Computed values

DFT (PBEsol) predicts that GaInLa (P-6m2) (+1.5% biaxial strain in the (10-10) plane) has a c of 4.443 Å, a crystallographic density D_x of 6.816 g/cc, a ⟨d_NN⟩ of 2.864 Å, a shortest center-to-vertex distance in the In coordination polyhedron of 2.600 Å, a longest In bond length in the first coordination shell of 2.619 Å and a strain perpendicular to the (10-10) plane of -0.806 %.
DFT (LDA) predicts that titanium(IV) oxide-II has a volume per atom of 10 Å³ per atom. When TiO2 (P42/mnm) is measured, the volume is 10.39 Å³/atom (300 K, diffraction).
rev-vdW-DF2 gives CuGeO2 (P4mm) (at 1 GPa) an electronic density of states near the Fermi level (within about 0.2 eV) of 0.306 states/eV per atom.
DFT (PBE) gives Al4Ni3Co (P4/mmm) an electronic density of states near the Fermi level (within about 0.2 eV) of 0.625 states/eV per atom.
DFT (PBE) gives Ti4HfN5 (Immm) a longest Hf bond length in the first coordination shell of 2.205 Å.
SevenNet-0 (machine-learned potential) predicts that FeCr2S4 (Fd-3m) (+1.2% uniaxial strain along [110]) has a volume per atom of 17 Å³ per atom. Measurements on unstrained FeCr2S4 (Fd-3m) find a volume of 17.85 Å³/atom (diffraction).
MACE-MPA-0 (machine-learned potential) gives GaIn5As6 (Cm) (remark: without LO-TO splitting) a highest-frequency Γ mode without LO–TO splitting of 224 cm^-1.
DFT (r2SCAN) gives Zn3CdMg2O6 (Cm) (-0.75% uniaxial strain along [001]) a static ε_r of 8.